With PBEsol, we obtain for monoclinic Mg2La2Ag2Si3Ge (space group C2, #5) a mean atomic volume of 20.0 Å^3/atom.

Calculations on triclinic AuSbS2 (space group P-1, #2) with r2SCAN yield a bulk modulus K of 20 GPa.

With PBEsol, we obtain for rhombohedral Mg2IrCu3 (space group R-3m, #166) (remark: without LO-TO splitting) an ω_max(Γ) of 328 cm⁻¹.

With HSE06, we obtain for rhombohedral LiCa2AgBr6 (space group R3, #146) (+1.5% uniaxial strain along [1-100]) (remark: without LO-TO splitting) an ω_max(Γ) of 218 cm⁻¹.

With PBEsol, we obtain for orthorhombic Ba3SrSSe3 (space group Pmmm, #47) a static dielectric constant ε0 of 13.9.

In experiments on Fe0.4Ni0.6 (alloy, Fm-3m), the saturation moment per atom is 1.45 μB. With BLYP, we obtain for tetragonal Fe2Ni3 (space group I4/mmm, #139) a net magnetic moment μ of 1.43 μ_B/atom.

Calculations on B11 TiAg (+2.4% shear strain between [100] and [001]) with PBEsol (remark: without LO-TO splitting) yield an ω_max(Γ) of 302 cm⁻¹.

Calculations on hexagonal Mn3Pt (space group P6_3/mmc, #194) with r2SCAN (remark: doubtful: a missing or small moment may come from starting with too little spin, or none) yield a minimum optical phonon frequency ω_min at the Γ point (imaginary modes negative) of 78.83 cm⁻¹.

Calculations on monoclinic Sn3Pb3S2Se4 (space group C2, #5) (-1% biaxial strain in the (010) plane) with r2SCAN (remark: without LO-TO splitting) yield an ω_max(Γ) of 206 cm⁻¹.

With PBEsol, we obtain for tetragonal rubidium tellurate (space group I4/mmm, #139) a minimum optical phonon frequency ω_min at the Γ point (imaginary modes negative) of 93.79 cm⁻¹, a mean high-frequency relative permittivity of 3.798 and a directionally averaged long-wavelength refractive index of 1.949.

Measurements on La2S3 (phase not stated) find a static permittivity of 19.6 (at 1 kHz). With PBEsol, we obtain for trigonal dilanthanum trisulfide (space group P-3m1, #164) a static dielectric constant ε0 of 19.3.

With LDA, we obtain for rhombohedral ordered InP0.875As0.125 (space group R3m, #160) (remark: doubtful: the gap is so narrow that the bands may be inverted) a directionally averaged hole effective mass (harmonic mean) of 0.095 m_0.

Calculations on pyrochlore Lu2V2O7 (space group Fd-3m) (at 3 GPa) with PBEsol (remark: without LO-TO splitting) yield an ω_max(Γ) of 667 cm⁻¹.

With HSE06, we obtain for tetragonal Ba2HfS2Se2 (space group I4/mmm, #139) (remark: without LO-TO splitting) an ω_max(Γ) of 345 cm⁻¹.

With PBEsol, we obtain for orthorhombic potassium iodate (space group Pmn2_1, #31) a highest Γ-point phonon frequency of the simulation cell of 762.7 cm⁻¹.

With mBEEF, we obtain for rhombohedral HgPb3Se3Te (space group R3m, #160) a directionally averaged hole effective mass (harmonic mean) of 0.930 m_0.

Calculations on tetragonal Pb2SnGeP4 (space group I-4, #82) (on the lattice of Cd2SnGeP4) with HSE06 yield a theoretical band-gap energy of 0.00 eV.

Calculations on InGaPSb (space group P2221) with SCAN (remark: doubtful: it includes the strain energy of another functional's geometry) yield a formation energy from the elements of -0.19 eV per atom.

Measurements on MgGeO3 (R-3) find a highest zone-centre phonon of 722 cm⁻¹ (powder, Raman and infrared spectroscopy). Calculations on monoclinic magnesium metagermanate (space group C2/m, #12) with rigid-ion Morse (force field) (remark: without LO-TO splitting) yield an ω_max(Γ) of 886 cm⁻¹.

With PBEsol, we obtain for tetragonal ScZrSi2As2 (space group P4mm, #99) a density of electronic states g(E) within roughly 0.2 eV on either side of the Fermi level of 0.512 states/eV per atom, a shear modulus (VRH average) of 55.76 GPa, a polycrystalline Young's modulus (Hill) of 143.4 GPa, a C11 of 185.9 GPa, a C12 of 68.63 GPa and a C13 of 82.18 GPa.

With HSE03, we obtain for orthorhombic Hf3BN2 (space group Immm, #71) (-2.25% biaxial strain in the (001) plane) a density of electronic states g(E) within roughly 0.2 eV on either side of the Fermi level of 0.195 states/eV per atom, an E_strained − E_unstrained of 22.45 meV atom⁻¹ and a half-trace of the in-plane stress tensor (compression negative) of -13.36 GPa.

With TM, we obtain for tetragonal AuB (space group P4/nmm, #129) (on the lattice of IrB) (remark: doubtful) an average electron speed at the Fermi level of 6.127 10⁵ m/s.

Calculations on hexagonal cobalt monoboride (space group P6_3/mmc, #194) (on the lattice of IrB) with r2SCAN (remark: doubtful: the run may have ended in a false, metastable or unconverged electronic or spin state) yield a net magnetic moment μ of 0.43 μ_B/atom.

Calculations on orthorhombic Mg4STeSe2 (space group Amm2, #38) with PBEsol yield a mean atomic volume of 26.8 Å^3/atom.